Calculations on SnGeSi4 (P3m1) with r2SCAN+SOC yield a density of states within about 0.4 eV of the Fermi level of 0.068 states/eV per atom.
With r2SCAN+rVV10+SOC, we obtain for As incorporated on the Sn sublattice (As_Sn) (next to 2 Ge and 2 Si) in Ge4SiSn (P1, no. 1) (substituted fraction x = 1/4) a density of states within about 0.4 eV of the Fermi level of 0.158 states/eV per atom.
With LDA, we obtain for Si incorporated on the Ge sublattice (Si_Ge) in CoFe12Ge3 (Pm-3m, no. 221) (substituted fraction x = 1/6) a density of states within about 0.4 eV of the Fermi level of 1.174 states/eV per atom, a spin polarisation near the Fermi level of 1.80 %, a net spin moment of the cell of 43.82 μB and a largest spin moment on one atom of 2.408 μB.
With BEEF-vdW, we obtain for Pd incorporated on the Cu sublattice (Pd_Cu) in Al8Cu3Ru (Pm-3m, no. 221) (substituted fraction x = 1/6) a density of states within about 0.4 eV of the Fermi level of 0.427 states/eV per atom.
Calculations on CeCuGe (P6_3/mmc, no. 194) with PBEsol+SOC yield a density of states within about 0.4 eV of the Fermi level of 2.704 states/eV per atom, a largest spin moment on one atom of 0.670 μB and a largest orbital moment on one atom, in size of 0.476 μB. In the lab, it shows an ordered moment of 1.11 μB (for Ce, 1.5 K, neutron powder diffraction).
Calculations on PdTl6 (P4/mmm) with LDA yield a density of states within about 0.4 eV of the Fermi level of 0.481 states/eV per atom.
With r2SCAN+D3(BJ), we obtain for Te incorporated on the Se sublattice (Te_Se) in Bi3S3Se (P2_1/m, no. 11) (substituted fraction x = 1/4) a density of states within about 0.4 eV of the Fermi level of 0.238 states/eV per atom.
Calculations on neutral interstitial H (H_i) in Ga3In4Sr (P4/mmm, no. 123) (32-site supercell) with HSE06 yield a density of states within about 0.4 eV of the Fermi level of 0.293 states/eV per atom.